Calculated properties

| compound | space group | system | theory | remark | top zone-centre optical mode [cm^-1] | observed |
|---|---|---|---|---|---|---|
| Lu | P63/mmc | +1% biaxial strain in the (0001) plane | r²SCAN | without LO-TO splitting | 129 | - |
| AlGa2InAs4 | I-42m | - | GGA-PBEsol | without LO-TO splitting | 362 | - |
| half-Heusler SnCoV | - | - | GGA-PBEsol | without LO-TO splitting | 268 | - |
| CdYGe | P63/mmc | - | GGA-PBEsol | without LO-TO splitting | 210 | - |
| Ti3ZrN2 | Amm2 | - | PET-OMat-S (machine-learned potential) | without LO-TO splitting | 567 | - |
| HfN | P63/mmc | - | PET-OMat-S (machine-learned potential) | without LO-TO splitting | 631 | - |
| Ru2NbTa | P4/mmm | - | GGA-PBEsol | without LO-TO splitting | 205 | - |
| GaBAs2 | R3m | -1.5% [0001] uniaxial strain | GGA-PBEsol | without LO-TO splitting | 655 | - |
| In2AlPAs2 | I-4m2 | - | GGA-PBEsol | without LO-TO splitting | 354 | - |
| zinc-blende ZnS | F-43m | P = 6 GPa | GGA-PBEsol | without LO-TO splitting | 311 | ZnS (F-43m) at ambient pressure: highest zone-centre phonon 278 cm⁻¹ (at 16 K, by Raman scattering) |
| TlMgLi2 | Fm-3m | - | GGA-PBEsol | without LO-TO splitting | 321 | - |
| NaNCO | R3m | - | GGA-PBEsol | without LO-TO splitting | 2282 | - |
| ScGaAlN3 | P3m1 | - | MACE-MPA-0 (machine-learned potential) | without LO-TO splitting | 668 | - |
| φ-In2Ag | I4/mcm | - | MACE-MPA-0 (machine-learned potential) | without LO-TO splitting | 154 | - |
| Ca2As | I4/mmm | - | GGA-PBEsol | without LO-TO splitting | 242 | - |
| Ba2N | R-3m | +3% isotropic strain within the (0001) plane | GGA-PBEsol | without LO-TO splitting | 302 | - |